DFT results

formula & space group & theory & result & measured \\
\hline
MoBr$_2$Cl$_3$ & No. 2 & r2SCAN+U+rVV10 shifted to the HSE06 gap & refractive index at long wavelengths 2.68; electronic permittivity 7.18; refractive index at 589 nm 2.48; birefringence at long wavelengths 0.298; birefringence at 589 nm 1.278; onset of direct absorption at 1 per μm 1.14 eV & - \\
Fr$_2$TlTaO$_4$ & No. 44 & r2SCAN+rVV10 shifted to the HSE06 gap & refractive index at long wavelengths 1.89; electronic permittivity 3.57; refractive index at 589 nm 1.93; birefringence at long wavelengths 0.016; birefringence at 589 nm 0.021; Abbe number 30 & - \\
LaMnN3 & Cmcm & r2SCAN shifted to the HSE06 gap & refractive index at long wavelengths 4.53; electronic permittivity 20.5; refractive index at 589 nm 3.19; birefringence at long wavelengths 1.616; birefringence at 589 nm 2.240; onset of direct absorption at 1 per μm 0.75 eV & - \\
CoF2 & Pnma & r2SCAN+U shifted to the HSE06 gap & refractive index at long wavelengths 1.53; electronic permittivity 2.34; refractive index at 589 nm 1.54; birefringence at long wavelengths 0.050; birefringence at 589 nm 0.052; Abbe number 67 & CoF2 (P42/mnm): refractive index 1.547 (at 589 nm, along c); CoF2 (rutile, P42/mnm): electronic permittivity 2.25 (single crystal, in the basal plane, 300 K, infrared reflectivity) \\
Rb$_3$HCl$_2$ & No. 164 & r2SCAN+rVV10 shifted to the HSE06 gap & refractive index at long wavelengths 1.56; electronic permittivity 2.45; refractive index at 589 nm 1.59; birefringence at long wavelengths 0.002; birefringence at 589 nm 0.002; Abbe number 33 & - \\
Tl$_3$YSb$_2$S$_6$ & No. 12 & r2SCAN+rVV10 shifted to the HSE06 gap & refractive index at long wavelengths 3.40; electronic permittivity 11.5; refractive index at 589 nm 4.31; birefringence at long wavelengths 0.041; birefringence at 589 nm 0.148; onset of direct absorption at 1 per μm 1.60 eV & - \\
CsSrTiI$_6$ & No. 1 & r2SCAN+U+rVV10 shifted to the HSE06 gap & refractive index at long wavelengths 2.04; electronic permittivity 4.16; refractive index at 589 nm 2.16; birefringence at long wavelengths 0.057; birefringence at 589 nm 0.078; onset of direct absorption at 1 per μm 2.55 eV & - \\
C$_8$H$_{15}$NO$_2$ & No. 2 & r2SCAN+rVV10 shifted to the HSE06 gap & refractive index at long wavelengths 1.62; electronic permittivity 2.63; refractive index at 589 nm 1.63; birefringence at long wavelengths 0.075; birefringence at 589 nm 0.080; Abbe number 69 & - \\
C$_{24}$H$_{14}$O$_4$ & No. 2 & r2SCAN+rVV10 shifted to the HSE06 gap & refractive index at long wavelengths 1.85; electronic permittivity 3.41; refractive index at 589 nm 1.91; birefringence at long wavelengths 0.391; birefringence at 589 nm 0.448; Abbe number 18 & - \\
Rb$_2$VPoSe$_2$ & No. 12 & r2SCAN+rVV10 shifted to the HSE06 gap & refractive index at long wavelengths 2.31; electronic permittivity 5.32; refractive index at 589 nm 2.62; birefringence at long wavelengths 0.469; birefringence at 589 nm 0.810; onset of direct absorption at 1 per μm 1.99 eV & - \\
LiSmO2 & P21/c & r2SCAN shifted to the HSE06 gap & refractive index at long wavelengths 1.95; electronic permittivity 3.79; refractive index at 589 nm 1.98; birefringence at long wavelengths 0.018; birefringence at 589 nm 0.019; Abbe number 43 & - \\
CrMn$_2$Si$_6$ & No. 21 & r2SCAN shifted to the HSE06 gap & refractive index at long wavelengths 6.62; electronic permittivity 43.8; refractive index at 589 nm 4.35; birefringence at long wavelengths 0.956; birefringence at 589 nm 0.707; onset of direct absorption at 1 per μm 0.33 eV & - \\
KAm$_2$NbO$_6$ & No. 12 & r2SCAN shifted to the HSE06 gap & refractive index at long wavelengths 2.02; electronic permittivity 4.07; refractive index at 589 nm 2.07; birefringence at long wavelengths 0.021; birefringence at 589 nm 0.025; Abbe number 22 & - \\
Ca3(SeO4)(TeO3)2 & P21 & r2SCAN shifted to the HSE06 gap & refractive index at long wavelengths 1.81; electronic permittivity 3.27; refractive index at 589 nm 1.84; birefringence at long wavelengths 0.077; birefringence at 589 nm 0.084; Abbe number 37 & - \\
Fe(AsF$_3$)$_2$(AsF$_6$)$_2$ & No. 14 & r2SCAN+U+rVV10 shifted to the HSE06 gap & refractive index at long wavelengths 1.51; electronic permittivity 2.27; refractive index at 589 nm 1.52; birefringence at long wavelengths 0.012; birefringence at 589 nm 0.013; Abbe number 56 & - \\
Na$_3$Ce$_2$InS$_6$ & No. 12 & r2SCAN shifted to the HSE06 gap & refractive index at long wavelengths 2.11; electronic permittivity 4.45; refractive index at 589 nm 2.18; birefringence at long wavelengths 0.104; birefringence at 589 nm 0.124; onset of direct absorption at 1 per μm 2.60 eV & - \\